HSE06 predicts that orthorhombic Al<sub>2</sub>As<sub>2</sub>SZn (space group Cmc2<sub>1</sub>) has a ΔH<sub>f</sub> of -0.7 eV/atom. r2SCAN gives cubic AuGeK (space group P2<sub>1</sub>3) a ΔH<sub>f</sub> of -0.3 eV/atom. r2SCAN gives hexagonal Hf<sub>7</sub>Ni<sub>3</sub> (space group P6<sub>3</sub>mc) a ΔH<sub>f</sub> of -0.3 eV/atom. r2SCANh gives anatase TiO2 (space group I41/amd) a ΔH<sub>f</sub> of -3.4 eV/atom. Experimentally, it has a formation enthalpy of -940 kJ/mol (anatase, 298 K). r2SCAN gives tetragonal Ni<sub>2</sub>Pd<sub>3</sub> (space group I4/mmm) a ΔH<sub>f</sub> of 0.0 eV/atom. r2SCAN predicts that rhombohedral In<sub>3</sub>Mo<sub>4</sub>Se<sub>8</sub> (space group R-3m) has a ΔH<sub>f</sub> of -0.5 eV/atom. r2SCAN+U predicts that tetragonal Cu<sub>4</sub>GeO<sub>4</sub> (space group P4<sub>2</sub>/nmc) has a ΔH<sub>f</sub> of -0.9 eV/atom. r2SCAN predicts that tetragonal B<sub>2</sub>CS (space group I-42d) has a ΔH<sub>f</sub> of -0.2 eV/atom. r2SCAN+U predicts that tetragonal O<sub>5</sub>TiW (space group I-4) has a ΔH<sub>f</sub> of -2.6 eV/atom. HSE06 gives trigonal Cu<sub>2</sub>S<sub>2</sub>Sr (space group P-3m1) a ΔH<sub>f</sub> of -1.1 eV/atom. HSE06 gives tetragonal O<sub>2</sub>Te (space group P4<sub>1</sub>2<sub>1</sub>2) a ΔH<sub>f</sub> of -0.9 eV/atom. In experiments on it, the formation enthalpy is -322.7 kJ/mol. r2SCAN+U+rVV10 predicts that monoclinic ClF<sub>2</sub>V (space group C2/m) has a ΔH<sub>f</sub> of -2.6 eV/atom. rev-vdW-DF2 predicts that monoclinic S<sub>5</sub>Sc<sub>2</sub>Ti (space group C2/m) has a ΔH<sub>f</sub> of -1.7 eV/atom. HSE06 gives monoclinic Ag<sub>2</sub>CuO<sub>4</sub> (space group P2<sub>1</sub>/c) a ΔH<sub>f</sub> of 0.0 eV/atom. PBEsol predicts that monoclinic CrNO<sub>2</sub>Ti (space group Cc) has a ΔH<sub>f</sub> of -2.0 eV/atom. r2SCAN predicts that orthorhombic O<sub>4</sub>SbSc (space group Cmmm) has a ΔH<sub>f</sub> of -2.6 eV/atom.